According to GGA-PBEsol, tetragonal GaCuBaSi$_2$ (space group No. 119) has a formation energy of -0.35 eV/atom.
According to PET-OMAD-S (machine-learned potential), monoclinic MoYN$_3$ (space group No. 11) has a shear modulus (Hill average) of 47.77 GPa, a Young's modulus (Hill average) of 127.6 GPa, a Poisson's ratio (Hill average) of 0.336, a longitudinal speed of sound in a polycrystal of 6.234 km/s, a transverse speed of sound in a polycrystal of 3.098 km/s and an elastic Debye temperature of 418.4 K.
At the WC level, NaLiSrBr4 (space group Cm) (at 2 gigapascals) shows a computed smallest direct gap of 4.335 eV.
At the GGA-PBEsol level, orthorhombic Al$_4$CuNi$_2$Co (space group No. 47) shows a formation energy of -0.54 eV/atom.
At the GGA-PBEsol level, orthorhombic ordered In$_{0.8}$Al$_{0.2}$P$_{0.2}$As$_{0.8}$ (space group No. 44) (+1% [100] uniaxial strain) shows an energy relative to the unstrained cell of 0.658 meV/atom and a uniaxial stress, positive in tension of 0.795 GPa.
According to r²SCAN, Cs2MgSiTe4 (space group I-42m) has a hole mass (harmonic mean over directions) of 0.622 m_e.
According to r²SCAN, triclinic ordered In$_2$STe$_{1.5}$Se$_{0.5}$ (space group No. 1) has a lowest optical phonon at the zone centre (negative if imaginary) of 34.10 cm⁻¹.
According to PBEsol+U, delafossite CuLaO$_2$ ((0001) biaxial strain, ε = +1.2%) has a volume of 17.9 Å³/atom. In experiments on unstrained CuLaO2 (R-3m), the volume is 18.10 Å³/atom (diffraction).
At the mBEEF level, trigonal Hf$_2$LiN$_3$ (space group No. 164) shows a formation energy of -1.71 eV/atom.
According to HSE, BaHg2 (space group Imma) has a computed band gap of 0.00 eV.
At the B1WC level, monoclinic Zr$_4$Pt$_4$PbGeSn$_2$ (space group No. 8) (remark: doubtful: it includes the strain energy of another functional's geometry) shows an energy of mixing from Zr2Pt2GeSn and Zr2Pt2PbSn in the R3m structure of 3.231 meV/atom.
At the GGA-PBEsol level, triclinic SnLiCsBr$_5$Cl (space group No. 1) shows a mean electronic relative permittivity of 3.129 and a long-wavelength refractive index (mean over directions) of 1.769.
At the GGA-PBEsol level, La2Ge2Te (space group R-3m) shows a computed band gap of 0.00 eV.
According to EAM (force field), orthorhombic Cu$_2$Pt (space group No. 63) (remark: without LO-TO splitting) has a highest zone-center phonon of 257 cm-1.
According to HSE, tetragonal Pt$_3$W$_2$ (space group No. 139) has a lowest optical phonon at the zone centre (negative if imaginary) of 61.82 cm⁻¹.
According to DFT-LDA, tetragonal YBa$_3$ (space group No. 123) has a formation energy of 0.15 eV/atom.
According to PET-OMAD-S (machine-learned potential), tetragonal Ga$_2$AlP$_2$Bi (space group No. 119) (remark: without LO-TO splitting) has a highest zone-center phonon of 403 cm-1.
According to HSE, B2NP (space group P3m1) (+3% biaxial strain in the (11-20) plane) has a computed smallest direct gap of 1.331 eV.
According to HSE, CuHgInTe3 (space group Cm) has a computed smallest direct gap of 0.504 eV.
At the OFR2 level, monoclinic TiRu$_4$O$_8$ (space group No. 12) shows a density of states within about 0.4 eV of the Fermi level of 0.550 states/eV per atom.
At the DFT-LDA level, tetragonal Ru$_3$Ta$_5$ (space group No. 123) shows a volume of 15.8 Å³/atom.
At the GGA-PBEsol level, rhombohedral Ga$_4$CdAs$_4$Se (space group No. 160) shows a volume of 23.6 Å³/atom.
At the PET-OMAD-S (machine-learned potential) level, rhombohedral ordered Ba$_{0.5}$Ca$_{0.5}$S (space group No. 166) (remark: without LO-TO splitting) shows a highest zone-center phonon of 243 cm-1.
According to HSE06+BSE, tetragonal SnZrO$_4$ (space group No. 141) has a refractive index at 589 nm with excitons of 2.184.
At the r²SCAN+D3(BJ)-ATM level, tetragonal CdAgNaGeSe$_4$ (space group No. 82) (remark: doubtful: it includes the strain energy of another functional's geometry) shows a formation energy of -0.61 eV/atom.
At the PET-OMat-S (machine-learned potential) level, rhombohedral InAgSeTe (space group No. 160) shows a shear modulus (Hill average) of 10.37 GPa, a Young's modulus (Hill average) of 28.22 GPa, an elastic constant C11 of 61.10 GPa, an elastic constant C12 of 33.31 GPa, an elastic constant C13 of 17.68 GPa and an elastic constant C33 of 49.33 GPa.
At the PET-OMat-S (machine-learned potential) level, WMo6 (space group R-3m) shows a volume of 15.8 Å³/atom.
According to HSE, Co2NiAl2 (space group R3m) (remark: doubtful) has a formation energy of -0.44 eV/atom.
According to PET-OMAD-S (machine-learned potential), cubic AlBa$_2$SbO$_6$ (space group No. 225) has a bulk modulus of 155 GPa.
According to r²SCAN, trigonal RhK$_2$O$_2$F (space group No. 164) has a density of 4.624 g/cm³, a mean distance to the nearest neighbour of 2.327 Å, a lattice constant a of 3.262 Å, a lattice constant c of 9.041 Å and a mean distance from the K site to its 6 nearest neighbours of 2.602 Å.
According to GGA-PBEsol, rhombohedral Pt$_3$S$_8$ (space group No. 148) has a density of states within about 0.4 eV of the Fermi level of 0.502 states/eV per atom.
According to GGA-PBEsol, rhombohedral MgCa$_2$Si$_3$ (space group No. 166) has a formation energy of -0.34 eV/atom.